{"formula": "K₂NbO₆Ta", "sg": "No. 6", "xc": "DFT (PBEsol)", "CBM effective mass [mₑ]": 0.45}
{"formula": "ZrCoAs", "sg": "F-43m", "xc": "r2SCAN meta-GGA", "hole conductivity effective mass (directional harmonic mean) [mₑ]": 1.167, "isotropic shear modulus μ (Hill approximation) [GPa]": 90.56, "Young's modulus (Voigt–Reuss–Hill average) [GPa]": 229.6, "elastic stiffness c11 [GPa]": 299.6, "elastic stiffness c12 [GPa]": 97.11}
{"formula": "CNZr₂", "sg": "No. 166", "case": "+0.5% biaxial strain in the (0001) plane", "xc": "PW91", "DOS near E_F (about ±0.2 eV) [states/eV per atom]": 0.257, "Fermi velocity averaged over the Fermi surface [10⁵ m/s]": 8.065}
{"formula": "Fe₂Ni₉Pt", "sg": "No. 65", "case": "-1.6% uniaxial strain along [100]", "xc": "EAM (force field)", "strain energy per atom [meV atom⁻¹]": 1.944, "uniaxial stress (+ tensile, − compressive) [GPa]": -3.607}
{"formula": "2H-AgCoO2", "sg": "P63/mmc", "case": "+1.5% biaxial strain in the (0001) plane", "xc": "DFT (PBEsol)", "cell volume per atom [A^3/atom]": 10.9}
{"formula": "LiInSe2", "sg": "Pna21", "case": "-2% biaxial strain in the (010) plane", "experiment": "unstrained LiInSe2 (Pna21): band gap = 2.83 eV (300 K, UV-vis-NIR transmission)", "xc": "HSE06@PBE", "calculated minimum direct band gap [eV]": 2.564}
{"formula": "rh-In₂O₃", "experiment": "In2O3 (cubic, Ia-3): electron mass = 0.3 m_e", "xc": "DFT (PBEsol)", "CBM effective mass [mₑ]": 0.15}
{"formula": "β-NOTa", "case": "-3.6% uniaxial strain along [001]", "experiment": "unstrained NOTa (P21/c): smallest direct gap = 2.67 eV (powder, optical)", "xc": "PBE0@PBE", "calculated minimum direct band gap [eV]": 3.883}
{"formula": "HfMo₃N₆Ti₂", "sg": "No. 156", "xc": "SevenNet-l3i5 (machine-learned potential)", "remark": "doubtful: it relaxed to a cell whose proportions differ from the given one's by over 8%; without LO-TO splitting", "highest phonon wavenumber at q = 0 (without LO–TO splitting) [cm-1]": 578}
{"formula": "ordered Sn₀.₁₈₇₅Si₀.₃₁₂₅Ge₀.₅", "sg": "No. 8", "case": "Cm order with 54% unlike pairs", "xc": "DFT (PBE)", "energy relative to the Cm ordering with 50% unlike pairs [meV atom⁻¹]": -2.779}
{"formula": "rock-salt NY", "case": "-0.8% uniaxial strain along [110]", "experiment": "unstrained NY (Fm-3m): volume = 14.50 Å³/atom (diffraction)", "xc": "DFT (PBE)", "cell volume per atom [A^3/atom]": 14.6}
{"formula": "1T-TaS2", "sg": "P-3m1", "experiment": "TaS2 (hexagonal): formation enthalpy = -354 kJ/mol (298 K)", "xc": "DFT-LDA", "remark": "doubtful: it includes the strain energy of another functional's geometry", "ΔE_f [eV per atom]": -1.21}
{"formula": "AuKNa₂O₂", "sg": "No. 107", "xc": "PBEsol+D4", "CBM effective mass [mₑ]": 0.98}
{"formula": "Sr2Ca2As2O", "sg": "Imm2", "case": "on the lattice of Sr2Ca2Sb2O", "xc": "SevenNet-0 (machine-learned potential)", "lowest zone-center optical phonon frequency (negative if imaginary) [cm-1]": -32.62}
{"formula": "InGaTe2", "case": "sheet", "xc": "DFT (PBEsol)", "remark": "doubtful", "valence band maximum below the vacuum level [eV]": 5.29}
{"formula": "ordered CdSe₀.₅Te₀.₅", "sg": "No. 160", "xc": "DFT (PBE)", "cell volume per atom [A^3/atom]": 33.0}